With DFT-PBEsol, we obtain for AgCuIn2Te4 (space group I-42m) (remark: without LO-TO splitting) a highest zone-center phonon frequency of 176 cm⁻¹. Calculations on Ba2SrCa (space group No. 47) with PET-MAD-S 1.6 (machine-learned potential) (remark: without LO-TO splitting) yield a highest zone-center phonon frequency of 117 cm⁻¹. Calculations on TiZrAg (space group No. 107) with DFT-PBEsol (remark: without LO-TO splitting) yield a highest zone-center phonon frequency of 247 cm⁻¹. With DFT-PBEsol, we obtain for Ca2Rh2Mg (space group No. 71) (remark: without LO-TO splitting) a highest zone-center phonon frequency of 309 cm⁻¹. With WC, we obtain for HfAuIn (space group F-43m) (remark: without LO-TO splitting) a highest zone-center phonon frequency of 163 cm⁻¹. Calculations on Ag2Al7 (space group P-31m) with EAM (force field) (remark: without LO-TO splitting) yield a highest zone-center phonon frequency of 265 cm⁻¹. With DFT-PBEsol, we obtain for In2Al2AsBi3 (space group No. 115) (remark: without LO-TO splitting) a highest zone-center phonon frequency of 292 cm⁻¹. With bond-order (force field), we obtain for wurtzite GaAs (space group P63mc) (remark: without LO-TO splitting) a highest zone-center phonon frequency of 309 cm⁻¹. In experiments on GaAs (P63mc), the highest zone-centre phonon is 267 cm⁻¹ (nanostructure, Raman scattering at room temperature). Calculations on In3GaAs4 (space group No. 115) with DFT (LDA) (remark: without LO-TO splitting) yield a highest zone-center phonon frequency of 250 cm⁻¹. Calculations on Au2HgCl3I (space group No. 1) with DFT-r2SCAN (remark: without LO-TO splitting) yield a highest zone-center phonon frequency of 323 cm⁻¹. With DFT-PBEsol, we obtain for NbPt2 (space group No. 71) (remark: without LO-TO splitting) a highest zone-center phonon frequency of 200 cm⁻¹. Calculations on Ca2MgNAs (space group No. 123) (keeping the Ca2MgNSb lattice) with SevenNet-0 (machine-learned potential) (remark: without LO-TO splitting) yield a highest zone-center phonon frequency of 398 cm⁻¹. Calculations on titanium(III) sulfide (Ti2S3) (space group No. 166) with DFT (LDA) (remark: without LO-TO splitting) yield a highest zone-center phonon frequency of 401 cm⁻¹. With DFT-HSE06, we obtain for VRuCoSi3 (space group R3m) (remark: without LO-TO splitting) a highest zone-center phonon frequency of 398 cm⁻¹. With SevenNet-0+D3(BJ) (machine-learned potential), we obtain for Rb3Al2GaBi3H3 (space group No. 146) (+2% [1-100] uniaxial strain) (remark: without LO-TO splitting) a highest zone-center phonon frequency of 1581 cm⁻¹. With DFT-PBEsol, we obtain for Ba2N2Cl (space group C2/c) (remark: without LO-TO splitting) a highest zone-center phonon frequency of 1317 cm⁻¹.